BaHgS2 in Pmc21, temperature: 100 by Boltzmann equation in r2SCAN => mean lattice thermal conductivity at 100 K by the Boltzmann equation in r2SCAN 3.11 W/(m K), lattice thermal conductivity in its worst direction at 100 K by the Boltzmann equation in r2SCAN 2.07 W/(m K), ratio of the best direction's lattice thermal conductivity to the worst's at 100 K by the Boltzmann equation in r2SCAN 2.10, mean width of the phonons, as a share of their frequency, at 100 K by the Boltzmann equation in r2SCAN 0.97 %, share of the lattice thermal conductivity that is tunnelling between modes at 100 K by the Boltzmann equation in r2SCAN 1.87 %
C2V5 in C2/c, (20-1) surface by r2SCAN => work function 4.31 eV
B2Co13Pr3 in P6/mmm, (11-22) surface by r2SCAN => work function 3.51 eV
dolomite-type B2MgO6Sn by r2SCAN => electronic permittivity 3.17, lowest optical vibration at Γ 218 cm⁻¹, highest vibration at Γ, with the longitudinal shift 1412 cm⁻¹
Se3SiTl2 in P-1 by r2SCAN+rVV10 => density 6.53 g/cm³, energy above competing phases -7 meV/atom, cohesive energy 3.49 eV/atom; vs measured: density 6.49 g/cm³ (triclinic, X-ray density)
As4Cd2GeSi in I-4 by r2SCAN => bulk modulus 65 GPa
manganese tungsten oxide in P2/c by r2SCAN+U (remark: without scattering by spins) => lattice thermal conductivity along a at 300 K by the Boltzmann equation in r2SCAN+U 5.05 W/(m K), lattice thermal conductivity along b at 300 K by the Boltzmann equation in r2SCAN+U 3.61 W/(m K), lattice thermal conductivity along c at 300 K by the Boltzmann equation in r2SCAN+U 7.65 W/(m K), lattice thermal conductivity in its best direction at 300 K by the Boltzmann equation in r2SCAN+U 7.69 W/(m K), mean lattice thermal conductivity with one isotope of each element at 300 K by the Boltzmann equation in r2SCAN+U 5.45 W/(m K)
BeCd4Se5 in I-4, temperature: 300, mass of: Cd, mass: 200.6 by Boltzmann equation in PET-MAD, on a structure that the potential relaxed and DFT didn't, with Cd's mass set to 200.6 => share of the lattice thermal conductivity that is tunnelling between modes at 300 K by the Boltzmann equation in a learned potential, with one element's mass changed 1.78 %, share of the heat-carrying phonons' scattering that is by four-phonon collisions at 300 K by the Boltzmann equation in a learned potential, with one element's mass changed 18.0 %, free path beyond which half of the heat is carried at 300 K by the Boltzmann equation in a learned potential, with one element's mass changed 190.2 nm, lattice thermal conductivity along a at 300 K by the Boltzmann equation in a learned potential, with one element's mass changed 3.63 W/(m K), lattice thermal conductivity along b at 300 K by the Boltzmann equation in a learned potential, with one element's mass changed 3.63 W/(m K), lattice thermal conductivity along c at 300 K by the Boltzmann equation in a learned potential, with one element's mass changed 3.53 W/(m K)
CuF4Pd in C2/m by r2SCAN => largest atomic moment 1.37 μB, magnetisation 0.15 T, lead of parallel spins over the best other order -61 meV per magnetic atom
HfSc in Pmma by phonons alone in r2SCAN, at 300 K => mean free path of electrons at 300 K in r2SCAN 2.5 nm
Sc2SnO in Pnma by r2SCAN => net magnetic moment 0.09 μB/atom
lutetium orthoaluminate in Pnma by an independent-particle absorption spectrum (r2SCAN, shifted to HSE06's gap) => calculated height of the onset of absorption above the band gap 0.05 eV, birefringence at 589 nm 0.032, refractive index at 589 nm 1.94; vs measured: refractive index 1.94 (298 K, Ce-activated)
PbS2Sn in Pmc21 by r2SCAN+rVV10 => density 6.42 g/cm³, energy above competing phases -2 meV/atom, cohesive energy 3.78 eV/atom; vs measured: PbS2Sn (teallite, GeS type, Pnma): density 6.501 g/cm³ (298 K, X-ray diffraction)
Tm2O2S in P-3m1, (01-11) surface by r2SCAN => surface energy 0.87 J/m2
nickel monogermanide in P213 by r2SCAN => volume 12.8 Å³/atom; vs measured: NiGe (Pnma): volume 13.40 Å³/atom (diffraction)
Al3CuNb2 in P4332 by r2SCAN => net magnetic moment 0.00 μB/atom